Sn5C3 (P-43m) by r2SCAN => V/N 20 Å³/atom
Cu₄O₃ (I4₁/amd, No. 141), +3.6% biaxial strain in the (001) plane, other dimensions held by LDA => density of states within about 0.4 eV of the Fermi energy 0.491 states/eV per atom, degree of spin polarisation around EF 2.03 %, maximum site-projected spin moment 0.159 μ_B, direction-averaged in-plane stress σip (positive for tension) 8.873 GPa; vs measured: Cu4O3 (I41/amd): ordered moment 0.46 μB (for Cu, on Cu²⁺, the only magnetic site, by neutron diffraction, on a natural single crystal)
ordered Hf₀.₇₅Ti₀.₂₅O₂ (Amm2, No. 38) by HSEsol => calculated Eg (direct) 4.386 eV
PbHgSe₂ (P4/mmm, No. 123), at 1.5 GPa by PBE => density of states within about 0.2 eV of the Fermi energy 0.277 states/eV per atom, Fermi velocity averaged over the Fermi surface 6.177 10⁵ m/s
SnZr₂CGe₂ (P3m1, No. 156) by LDA => density of states within about 0.2 eV of the Fermi energy 0.558 states/eV per atom
Si2GeSn (P3m1), +3% uniaxial strain along [11-20], other dimensions held by LDA => density of states within about 0.2 eV of the Fermi energy 0.072 states/eV per atom, E(ε) − E(0) 7.673 meV atom⁻¹, axial stress under uniaxial loading (tensile positive) 3.546 GPa
ordered Ge₀.₅Si₁.₅C₃ (Cm, No. 8) by PET-MAD-S 1.6 (machine-learned potential) => V/N 10 Å³/atom
ordered AlP₀.₅Sb₀.₅ (P4̄m2, No. 115), +1.2% uniaxial strain along [100] by PET-OMat-S (machine-learned potential) => V/N 25 Å³/atom
Pt₃NiGe₂Si₂ (Pm, No. 6), -3% biaxial strain in the (001) plane by SevenNet-l3i5 (machine-learned potential) => E(ε) − E(0) 12.44 meV atom⁻¹, direction-averaged in-plane stress σip (positive for tension) -4.407 GPa
Sn4S5Se3 (Cm), Cm order with 46% unlike pairs by LDA => V/N 23 Å³/atom
VSi5C6 (P-4m2), at 2.5 GPa by PBE => calculated E_gap 0.0 eV
AgGaSSe, nanosheet by PBEsol (remark: doubtful) => electron work function 4.8 eV
SrCuSb (P6₃/mmc, No. 194) by r2SCAN (remark: doubtful: the gap is so narrow that the bands may be crossed or inverted) => calculated Eg (direct) 0.774 eV
AuAg₂Cu₂In₇ (P2, No. 3), -3% biaxial strain in the (001) plane by r2SCAN => V/N 20 Å³/atom
ordered InP₀.₈Sb₀.₂ (I4̄, No. 82) by PBEsol => conduction-band effective mass 0.03 m_e
Al₃B₅N₈ (Imm2, No. 44), at 3 GPa by PBE+D3(BJ) => V/N 9 Å³/atom
MgO (P4₂/mnm, No. 136) by rigid-ion Morse (force field) => V/N 13 Å³/atom; vs measured: MgO (Fm-3m): volume 9.34 Å³/atom (diffraction)
YbZrWO₆ (P4mm, No. 99) by PBEsol => heat of formation -3.0 eV atom⁻¹
ordered GaP₀.₆As₀.₄ (R3m, No. 160) by r²SCAN+D3(BJ) => heat of formation -0.5 eV atom⁻¹
L21 Ni₂CuSn, -2.4% uniaxial strain along [111] by PBE => unit cell dimension a 5.970 Å, calculated density 9.360 g/cm3, avg. NN distance rNN 2.525 Å, shortest Cu nearest-neighbour distance 2.518 Å, maximum first-shell bond length around copper 2.607 Å, average transverse strain 0.604 %; vs measured: unstrained Ni2CuSn (D0_3, Fm-3m): a = 5.934 Å
KTaO₃ (Cmcm, No. 63) by MACE-MPA-0 (machine-learned potential) (remark: doubtful) => energy relative to the Pnma phase -53.49 meV atom⁻¹
Cu₂GeTe₃ (Imm2, No. 44) by PBEsol => maximum first-shell bond length around germanium 2.701 Å
wurtzite GaSb (P63mc), -3% biaxial strain in the (10-10) plane, other dimensions held by PET-OMAD-S (machine-learned potential) => E(ε) − E(0) 19.87 meV atom⁻¹, direction-averaged in-plane stress σip (positive for tension) -4.004 GPa
YO (F-43m), +1% biaxial strain in the (110) plane by CHGNet 0.3.0 (machine-learned potential) => E(ε) − E(0) 0.669 meV atom⁻¹, direction-averaged in-plane stress σip (positive for tension) 0.653 GPa